Crystal; Symmetry; Case; Functional; Remark; Result; measured
NaBeAs; #194; -; r2SCAN; -; atomic volume 18.7 Å³/atom; volume = 18.85 Å³/atom (diffraction)
RbAu₃Se₂; #164; -; PBE; -; atomic volume 32.1 Å³/atom; volume = 28.17 Å³/atom (diffraction)
CuMnInTe₃; #8; -; r2SCAN; -; E_form -0.42 eV per atom; -
NaMnFeF7; C2/c; -; r2SCAN+U; -; atomic volume 14.2 Å³/atom; -
CaZnGe; P63/mmc; -; r2SCAN; -; "shear modulus 46.3 GPa; Young modulus 109 GPa"; -
Cs₂Pb₂Te₃; #199; -; r2SCAN; -; "density 4.39 g/cm3; energy relative to competing phases 51 meV atom⁻¹"; -
LiLuSi₂N₄; #7; -; r2SCAN, on the structure from r2SCAN, of the electrons alone, at long wavelengths; -; "refractive index from the r2SCAN meta-GGA 2.148; birefringence calculated with r²SCAN 0.009"; -
NaTlMnO₄; #164; -; r2SCAN; -; E_form -1.47 eV per atom; -
SrHgZn; #194; -; r2SCAN; -; net magnetization 0.00 μB per atom; -
PbCdIn₂Te₄; #160; -; r2SCAN+rVV10; -; net magnetization 0.00 μB per atom; -
orthorhombic ZnGeN₂; #33; -; r2SCAN; -; ε_elec from r2SCAN 5.48; -
VReBr₆; #84; -; a study of an altermagnet's splitting in HSE06 (with r2SCAN+U+rVV10's k-mesh correction); from a coarse k-mesh; mean AM spin splitting at the HSE06 level 0.163 eV; -
K₂Si₂S₅; #146; -; r2SCAN+rVV10; -; "density 1.93 g/cm3; atomisation energy per atom 4.10 eV per atom"; -
TiNiP; P63/mmc; no spin; r2SCAN; -; "density 5.81 g/cm3; atomisation energy per atom 5.23 eV per atom; total DOS at the Fermi energy 0.74 per eV per atom"; -
FeBr₂·2H₂O; #12; -; r2SCAN+rVV10; -; net magnetization 0.00 μB per atom; -
YNi₂Al₃; #191; -; PBE; -; E_form -0.64 eV per atom; -